DFT results

[CHGNet 0.3.0 (machine-learned potential)] body-centered cubic tantalum metal, (001) in-plane biaxial strain of -0.5%: volume per atom = 18.3 Å^3/atom [lab value: unstrained Ta (Im-3m): volume 18.06 Å³/atom (diffraction)]
[MACE-MPA-0 (machine-learned potential)] trigonal TaMoCN (P3m1): volume per atom = 10.8 Å^3/atom
[DFT-PBEsol] half-Heusler YNiSb, +1.5% strain applied along the [001] axis: volume per atom = 20.7 Å^3/atom [lab value: unstrained YNiSb (F-43m): volume 20.96 Å³/atom (diffraction)]
[PBEsol+SOC] tetragonal ordered AlAs0.5Sb0.5 (P-4m2), (001) in-plane biaxial strain of -1%: volume per atom = 25.7 Å^3/atom
[PBE+D3] BP (P63/mmc): volume per atom = 10.1 Å^3/atom [lab value: BP (F-43m): volume 11.77 Å³/atom (diffraction)]
[DFT-PBE] C54 titanium disilicide, -1.5% strain applied along the [010] axis: volume per atom = 14.0 Å^3/atom [lab value: unstrained TiSi2 (Fddd): volume 14.14 Å³/atom (diffraction)]
[DFT-PBEsol] cubic ordered Rb0.75Li0.25I (Pm-3m): volume per atom = 44.5 Å^3/atom
[GFN1-xTB (tight binding)] cubic indium(III) phosphide (F-43m), (110) in-plane biaxial strain of -1%: volume per atom = 26.4 Å^3/atom [lab value: unstrained InP (F-43m): volume 25.41 Å³/atom (diffraction)]
[DFT (LDA)] marcasite-type RuP2 (Pnnm): volume per atom = 14.1 Å^3/atom [lab value: volume 14.42 Å³/atom (diffraction)]
[DFT-r2SCAN] L12 YIn3, P = 2 GPa: volume per atom = 23.9 Å^3/atom [lab value: YIn3 (Pm-3m) at ambient pressure: volume 24.33 Å³/atom (diffraction)]
[DFT-PBE] rock-salt rubidium chloride: volume per atom = 37.6 Å^3/atom [lab value: volume 35.60 Å³/atom (diffraction)]
[DFT-PBEsol] tetragonal TiCuAl (I4mm): volume per atom = 14.1 Å^3/atom
[PET-OMAD-S (machine-learned potential)] rock-salt yttrium monosulfide: volume per atom = 20.3 Å^3/atom [lab value: volume 20.65 Å³/atom (diffraction)]
[DFT-r2SCAN] rutile-type ruthenium(IV) oxide, +1.5% strain applied along the [110] axis: volume per atom = 10.5 Å^3/atom [lab value: unstrained RuO2 (P42/mnm): volume 10.45 Å³/atom (diffraction)]
[DFT-r2SCAN] Li (Fm-3m): volume per atom = 20.9 Å^3/atom [lab value: volume 21.35 Å³/atom (diffraction)]
[CHGNet 0.3.0 (machine-learned potential)] tetragonal ordered Mg0.5Zn0.5O (P-4m2): volume per atom = 12.4 Å^3/atom
[PET-OMat-S (machine-learned potential)] cubic beryllium telluride (F-43m): volume per atom = 22.8 Å^3/atom
[PET-OMat-S (machine-learned potential)] tetragonal ordered Cd0.5Zn0.5Se (P-4m2), P = 4 GPa: volume per atom = 24.8 Å^3/atom
[AM05] trigonal TaNb2C3 (P-3m1): volume per atom = 11.1 Å^3/atom
[DFT (LDA)] trigonal GaBP2 (P3m1): volume per atom = 15.5 Å^3/atom
[DFT-PBE] fcc copper, P = 3 GPa: volume per atom = 11.7 Å^3/atom [lab value: Cu (Fm-3m) at ambient pressure: volume 11.81 Å³/atom (diffraction)]
[BLYP] Nb2CAs MAX phase (P63/mmc): volume per atom = 15.1 Å^3/atom
[DFT-PBE] ilmenite-type cadmium titanium oxide: volume per atom = 12.2 Å^3/atom [lab value: volume 11.85 Å³/atom (diffraction)]
[GFN1-xTB (tight binding)] trigonal ordered GaAs0.75Sb0.25 (P3m1): volume per atom = 25.3 Å^3/atom
[PET-MAD-S 1.6 (machine-learned potential)] W2BSi (P-6m2): volume per atom = 13.0 Å^3/atom
[DFT-PBEsol] L12 Cu3Pd (Pm-3m): volume per atom = 12.2 Å^3/atom [lab value: volume 12.56 Å³/atom (diffraction)]
[MACE-MPA-0 (machine-learned potential)] tetragonal FeAg (P4/mmm): volume per atom = 15.1 Å^3/atom
[PET-OMat-S (machine-learned potential)] tetragonal CaRh2P2 (I4/mmm): volume per atom = 15.8 Å^3/atom
[DFT-r2SCAN] rock-salt scandium mononitride, (001) in-plane biaxial strain of +1.5%: volume per atom = 11.6 Å^3/atom [lab value: unstrained ScN (Fm-3m): volume 10.94 Å³/atom (diffraction)]
[DFT-PBE] cubic aluminum antimonide (F-43m), (110) in-plane biaxial strain of +3%: volume per atom = 31.6 Å^3/atom [lab value: unstrained AlSb (F-43m): volume 28.86 Å³/atom (diffraction)]
[DFT-PBEsol] rhombohedral YTl (R-3m): volume per atom = 26.0 Å^3/atom [lab value: YTl (Pm-3m): volume 26.39 Å³/atom (diffraction)]
[PBE+D4+U] ZnO (F-43m), +3% biaxial strain in the (111) plane: volume per atom = 11.3 Å^3/atom [lab value: unstrained ZnO (P63mc): volume 11.90 Å³/atom (293 K, diffraction)]